DFT (r2SCAN) predicts that A15 V3Pt [Pm-3n] has a largest atomic moment of 0.71 μB, a magnetisation of 0.00 T, a size of the spin polarisation at Fermi level of 0.00 % and a lead of parallel spins over the best other order of -19 meV per magnetic atom.
DFT (r2SCAN) predicts that RbGdSe2 [R-3m] has a largest atomic moment of 6.99 μB, a magnetisation of 0.00 T and a lead of parallel spins over the best other order of -2 meV per magnetic atom.
r2SCAN+U gives Bi4Zn3Ni3O16 [P21/c] (remark: the magnetic order is undecided) a largest atomic moment of 1.66 μB, a magnetisation of 0.07 T, a size of the spin polarisation at Fermi level of 87 % and a lead of parallel spins over the best other order of -20 meV per magnetic atom.
r2SCAN+rVV10 predicts that Sc2Mg2Zn [I4/mmm] has a largest atomic moment of 0.20 μB, a magnetisation of 0.00 T, a size of the spin polarisation at Fermi level of 0.00 % and a lead of parallel spins over the best other order of -7 meV per magnetic atom.
r2SCAN+U gives copper(II) aluminate [I41/amd] a largest atomic moment of 0.75 μB, a magnetisation of 0.00 T and a lead of parallel spins over the best other order of -4 meV per magnetic atom.
r2SCAN+rVV10 gives HoFeB [P4/nmm] (remark: 4f moments left out; the magnetic order is undecided) a largest atomic moment of 1.78 μB, a magnetisation of 0.42 T, a size of the spin polarisation at Fermi level of 32 % and a lead of parallel spins over the best other order of -1 meV per magnetic atom.
DFT (r2SCAN) gives Li4Ti2O5 [Cmmm] a largest atomic moment of 0.50 μB, a magnetisation of 0.00 T, a size of the spin polarisation at Fermi level of 0.00 % and a lead of parallel spins over the best other order of -20 meV per magnetic atom.
DFT (r2SCAN) gives potassium hexafluororuthenate(V) [R-3m] a largest atomic moment of 1.62 μB, a magnetisation of 0.00 T and a lead of parallel spins over the best other order of -3 meV per magnetic atom.
DFT (r2SCAN) gives gadolinium scandium oxide [P63cm] (remark: the magnetic order is undecided) a largest atomic moment of 6.86 μB, a magnetisation of 0.40 T and a lead of parallel spins over the best other order of -4 meV per magnetic atom.
DFT (r2SCAN) predicts that NaMnTiTe4 [Pm] (remark: the magnetic order is undecided) has a largest atomic moment of 4.07 μB, a magnetisation of 0.23 T, a size of the spin polarisation at Fermi level of 75 % and a lead of parallel spins over the best other order of 4 meV per magnetic atom.
DFT (r2SCAN) predicts that GdTiSbO6 [P312] (remark: the magnetic order is undecided) has a largest atomic moment of 6.88 μB, a magnetisation of 0.71 T and a lead of parallel spins over the best other order of 0.0 meV per magnetic atom.
DFT (r2SCAN) predicts that GdFe2Si2 [I4/mmm] has a largest atomic moment of 7.08 μB, a magnetisation of 1.79 T, a size of the spin polarisation at Fermi level of 22 % and a lead of parallel spins over the best other order of 11 meV per magnetic atom.
r2SCAN+U gives Cu3W2O9 [Pnma] a largest atomic moment of 0.74 μB, a magnetisation of 0.00 T and a lead of parallel spins over the best other order of -11 meV per magnetic atom.
DFT (r2SCAN) predicts that ruthenium oxide [I41/amd] has a largest atomic moment of 0.78 μB, a magnetisation of 0.00 T, a size of the spin polarisation at Fermi level of 0.00 % and a lead of parallel spins over the best other order of -43 meV per magnetic atom.
r2SCAN+U gives Ba4Cu2Sc2O9 [Fmmm] a largest atomic moment of 0.44 μB, a magnetisation of 0.00 T and a lead of parallel spins over the best other order of -195 meV per magnetic atom.
r2SCAN+U gives Li4V7O12 [C2/m] a largest atomic moment of 2.08 μB, a magnetisation of 0.00 T and a lead of parallel spins over the best other order of -90 meV per magnetic atom.
DFT (r2SCAN) gives TbCoC [P42/mmc] (remark: 4f moments left out) a largest atomic moment of 1.34 μB, a magnetisation of 0.00 T, a size of the spin polarisation at Fermi level of 0.00 % and a lead of parallel spins over the best other order of -67 meV per magnetic atom.
DFT (r2SCAN) predicts that Fe3Ir4 [I4/mmm] has a largest atomic moment of 3.16 μB, a magnetisation of 0.00 T, a size of the spin polarisation at Fermi level of 0.00 % and a lead of parallel spins over the best other order of -213 meV per magnetic atom.
DFT (r2SCAN) predicts that BiTi2O2 [I4/mmm] has a largest atomic moment of 0.63 μB, a magnetisation of 0.00 T, a size of the spin polarisation at Fermi level of 0.00 % and a lead of parallel spins over the best other order of -44 meV per magnetic atom.
r2SCAN+U predicts that Mg6ZnMnO8 [P4/mmm] has a largest atomic moment of 4.14 μB, a magnetisation of 0.00 T and a lead of parallel spins over the best other order of -55 meV per magnetic atom.
DFT (r2SCAN) predicts that MnAl3 [I4/mmm] has a largest atomic moment of 2.91 μB, a magnetisation of 0.00 T, a size of the spin polarisation at Fermi level of 0.00 % and a lead of parallel spins over the best other order of -41 meV per magnetic atom.
DFT (r2SCAN) predicts that Ag2Cu2O3 [I41/amd] has a largest atomic moment of 0.58 μB, a magnetisation of 0.00 T and a lead of parallel spins over the best other order of -43 meV per magnetic atom.
DFT (r2SCAN) gives Mn14FeGa [Cmmm] a largest atomic moment of 3.83 μB, a magnetisation of 0.40 T and a size of the spin polarisation at Fermi level of 18 %.
DFT (r2SCAN) predicts that Ag6MoCl12 [R-3] (remark: the magnetic order is undecided) has a largest atomic moment of 0.59 μB, a magnetisation of 0.00 T, a size of the spin polarisation at Fermi level of 66 % and a lead of parallel spins over the best other order of -1 meV per magnetic atom.
DFT (r2SCAN) predicts that GeV4Se8 [I-4m2] has a largest atomic moment of 1.78 μB, a magnetisation of 0.32 T, a size of the spin polarisation at Fermi level of 84 % and a lead of parallel spins over the best other order of 44 meV per magnetic atom.
DFT (r2SCAN) predicts that cubic perovskite strontium cobaltate has a largest atomic moment of 2.28 μB, a magnetisation of 0.64 T, a size of the spin polarisation at Fermi level of 62 % and a lead of parallel spins over the best other order of 35 meV per magnetic atom. Experiment gives it an ordered moment of 2.1 μB (cubic perovskite, polycrystal, for Co, electrochemical synthesis) and a saturation moment per atom of 0.5 μB (cubic perovskite).
DFT (r2SCAN) predicts that Mn2RhGe3 [Cmmm] has a largest atomic moment of 2.86 μB, a magnetisation of 0.00 T, a size of the spin polarisation at Fermi level of 0.00 % and a lead of parallel spins over the best other order of -68 meV per magnetic atom.
DFT (r2SCAN) gives NbVInC [P-3m1] (remark: the magnetic order is undecided) a largest atomic moment of 0.32 μB, a magnetisation of 0.00 T, a size of the spin polarisation at Fermi level of 0.00 % and a lead of parallel spins over the best other order of -2 meV per magnetic atom.
HSEsol gives Ba3Mo2O7 [I4/mmm] a largest atomic moment of 0.90 μB and a magnetisation of 0.00 T.
r2SCAN+U gives Fe2(SeO4)3 [P21/c] a largest atomic moment of 4.03 μB, a magnetisation of 0.00 T and a lead of parallel spins over the best other order of -16 meV per magnetic atom.
DFT (r2SCAN) predicts that Fe4Ni3 [P-1] has a largest atomic moment of 2.93 μB, a magnetisation of 1.97 T, a size of the spin polarisation at Fermi level of 60 % and a lead of parallel spins over the best other order of 53 meV per magnetic atom.
DFT (r2SCAN) predicts that Bi3FeO7 [P21] has a largest atomic moment of 3.73 μB, a magnetisation of 0.00 T and a lead of parallel spins over the best other order of -64.2 meV per magnetic atom.